First-principles data

formula	space group	theory	remark	result	measured
CuInSiSe₄	I-4, No. 82	Boltzmann equation in r²SCAN+rVV10	-	fractional contribution of intermode tunnelling to κph at T = 300 K from the phonon Boltzmann equation in r2SCAN 1.36 %; κL anisotropy (max/min) at 300 K from the r²SCAN phonon BTE 1.41; lattice contribution to the thermal conductivity along the least conducting axis at 300 K, calculated by solving the BTE with the r²SCAN functional 4.43 W/m-K; mean relative phonon linewidth at 300 K (BTE, r2SCAN) 1.71 %; κl,avg (300 K, phonon BTE, r2SCAN) 5.03 W/m-K; average lattice thermal conductivity at 300 K for a grain size of 20 nm (r2SCAN+rVV10) 1.228 W/m-K	-
HoNiCu₄	P-6m2, No. 187	r2SCAN	-	hyperbolic window width ΔE 0.00 eV; CIELAB chroma C*ab 1; L* 82.2; CIELAB a* -1; b* color value (+ yellow, − blue) 0.0; smallest eigenvalue of the plasma frequency tensor 4.08 eV	-
(110) Ti₅MnSb₂ surface	I4/mcm, No. 140	r2SCAN	-	workfunction 4.1 eV	-
rock-salt hafnium(III) nitride	-	r²SCAN, harmonic	-	phonon cutoff frequency from r2SCAN 535 cm-1; r2SCAN frequency of the softest cell-doubling mode (imaginary shown as negative) 118 cm-1; top-to-bottom frequency ratio of the lowest-lying gap in the r2SCAN phonon spectrum (set to 1 in the absence of a gap) 2.706	-
(101) ordered Mg₀.₅Hg₀.₅Te surface	I-42d, No. 122	r²SCAN+rVV10	-	surface formation energy 0.4 J/m^2	-
monoclinic BaIrO3	C2/m	LDA	-	reflectivity at 58.4 nm (TDDFT) 18.6 %; reflectivity at 30.4 nm (TDDFT) 1.72 %; TDDFT absorption depth at 58.4 nm 4.5 nm; TDDFT absorption depth at 30.4 nm 17.2 nm	-
Pd5SnP	P4/mmm	time-dependent r²SCAN	-	TDDFT principal electron energy-loss peak position 24.9 eV	-
ZnGa2GeN4	I-42m	HSE06	-	lattice thermal conductivity along the a axis at 300 K from the Boltzmann transport equation with HSE06 86.50 W/m-K; phononic thermal conductivity κph parallel to the crystallographic b axis at 300 K from the BTE at the HSE06 level 86.50 W/m-K; component of the lattice thermal conductivity tensor along c at 300 K (DFT-HSE06, BTE) 89.94 W/m-K; mean free path above which phonons carry half of the heat at 300 K (Boltzmann transport, HSE06) 330.8 nm; isotopically pure mean κL at 300 K (HSE06, BTE) 97.55 W/m-K; proportion of heat-carrying phonon scattering due to 4-phonon interactions at 300 K (Peierls-Boltzmann equation, HSE06 hybrid functional) 3.1 %	-
BaPd	Cmcm, No. 63	r2SCAN	-	median-to-maximum ratio of the plasma frequencies along the three principal axes 0.71; solar absorptance αs (flat surface) 53 %; visible light transmittance of a film 10 nm thick 38 %; LSPR quality factor −ε′/ε″ (λ = 633 nm) 0.00; R at 633 nm 42 %; difference in reflectivity between polarization directions at a wavelength of 633 nm 15 points	-
(11-22) 6H-BaFeO₃ surface	P6₃/mmc, No. 194	r2SCAN	-	surface formation energy 1.0 J/m^2	-
BiGaTeO₆	P312, No. 149	PBEsol	without LO-TO splitting	maximum zone-center phonon frequency (no LO-TO splitting) 676 cm-1	-
rhenium ditelluride	P-1, No. 2	AMSET without the carriers' screening of phonons (r²SCAN's bands fitted to HSE06's, with spin-orbit coupling)	-	Fröhlich scattering fraction for electrons in the impurity-free crystal at 600 K 85 %; n-type power factor anisotropy at 600 K (AMSET, best-axis peak over worst-axis value at the same doping) 3.7; (S²σ)_max along the best-performing axis (n-type, T = 600 K, AMSET) 32.9 μW/(cm K²); electron conductivity σn at 600 K (10¹⁹ electrons/cm³, AMSET) 26 S/cm; electron drift mobility μ computed using AMSET at a carrier density of 10¹⁹ cm⁻³ and 600 K 16 cm2/V·s	-
B1 zirconium(III) nitride	-	r²SCAN, Reuss's bound at 300 K	-	r2SCAN Reuss-averaged bulk modulus at 300 K 253.8 GPa	bulk modulus = 248 GPa
Sr2CaTeO6	P21/c	r2SCAN	-	largest eigenvalue of κ_lat (r2SCAN, phonon BTE, T = 300 K) 2.93 W/m-K	-
ZrOSe	P213	r2SCAN	-	theoretical density 6.19 g/cm³; energy relative to competing phases 34 meV per atom; crystal binding energy relative to isolated atoms 6.31 eV per atom	-
Tm₃Pd₄Ge₄	Immm, No. 71	r2SCAN	-	heat of formation -1.0 eV per atom	-
Mg₂OS	Pmmn, No. 59	r2SCAN	-	r2SCAN-BTE κl ∥ a at 300 K 8.05 W/m-K; b-axis lattice thermal conductivity at 300 K from the Boltzmann transport equation with r2SCAN 12.04 W/m-K; c-axis lattice thermal conductivity at 300 K from the Boltzmann transport equation with r2SCAN 6.26 W/m-K; Λ50 at 300 K (phonon BTE, r2SCAN) 10.7 nm; isotropic average of the lattice thermal conductivity tensor at 300 K without isotopic disorder (phonon Boltzmann equation, r2SCAN meta-GGA) 9.05 W/m-K; four-phonon scattering rate of heat-carrying phonons normalized to their total rate at 300 K (Boltzmann equation, r2SCAN functional) 13.6 %	-
Ca4GeN4	C2/c	r2SCAN	-	heat of formation -0.9 eV per atom	-
β-Li3PO4	Pmn21	an optimally tuned hybrid (PBE-based)	-	excess of the minimum direct energy gap over Eg as predicted by the optimally tuned hybrid 0.13 eV; tuned short-range exact-exchange mixing parameter 38.3 %; spread of the Wannier function used for tuning 1.81 Å²	-
Sr5Mo2N7	P-1	TASK	-	calculated difference between the minimum direct gap and the fundamental gap with the TASK functional 0.00 eV	-
double perovskite Ba₂MnMoO₆	-	HSE06	without scattering by spins	lattice thermal conductivity along the a axis at 300 K from the Boltzmann transport equation with HSE06 3.22 W/m-K; phononic thermal conductivity κph parallel to the crystallographic b axis at 300 K from the BTE at the HSE06 level 3.22 W/m-K; component of the lattice thermal conductivity tensor along c at 300 K (DFT-HSE06, BTE) 3.22 W/m-K; isotopically pure mean κL at 300 K (HSE06, BTE) 3.23 W/m-K; lattice thermal conductivity (LTC) along the highest-LTC direction, HSE06-BTE, 300 K 3.22 W/m-K	-
LiIn4AlSe8	P-42m	r²SCAN+rVV10	-	modulus of elasticity in shear 17 GPa; Young's modulus E 43 GPa	-
Sb₂TeSe₂	R3m, No. 160	r²SCAN+rVV10	-	heat of formation -0.2 eV per atom	-
η2-CuAl	C2/m	G0W0 from r²SCAN	-	G0W0 electron lifetime at 2 eV 20.1 fs; G0W0 electron inelastic scattering length at 2 eV 17.0 nm; G0W0 electron inelastic scattering length at 5 eV 3.4 nm; G0W0 hole lifetime at 2 eV 15.5 fs; G0W0 hole inelastic mean free path at 2 eV 9.3 nm	-
(100) Sc₅SbTe₄ surface	I4/m, No. 87	r²SCAN+rVV10	perhaps lowered by a distortion	surface formation energy 0.7 J/m^2	-
beta-zirconium	-	r2SCAN	-	calculated band gap 0.0 eV	band gap = 0 eV (β (bcc), metallic, no gap)
La4Zn2O	I4/mmm	isotropic Eliashberg theory in r²SCAN	-	superconducting critical temperature Tc from the isotropic Eliashberg equations 0.0 K	-
D024 TiPt₃	P6₃/mmc, No. 194	r2SCAN	-	median-to-maximum ratio of the plasma frequencies along the three principal axes 0.79; solar absorptance αs (flat surface) 39 %; visible light transmittance of a film 10 nm thick 9 %; LSPR quality factor −ε′/ε″ (λ = 633 nm) 0.00; R at 633 nm 60 %; difference in reflectivity between polarization directions at a wavelength of 633 nm 0 points	-
(100) Ag₂HgGeO₄ surface	Fmm2, No. 42	r2SCAN	-	valence band maximum below the vacuum level 6.2 eV	-
SrZnSe2	Pmn21	HSE06	-	calculated minimum direct energy gap 2.34 eV; calculated fundamental gap including spin–orbit effects 2.30 eV	-
TmMoO₄F	P2₁/c, No. 14	r²SCAN+rVV10	4f moments left out	net magnetization 0.0 Bohr magnetons per atom	-
Pd3Bi2S2	I213	r2SCAN	-	average volume per atom 21 Å^3/atom	-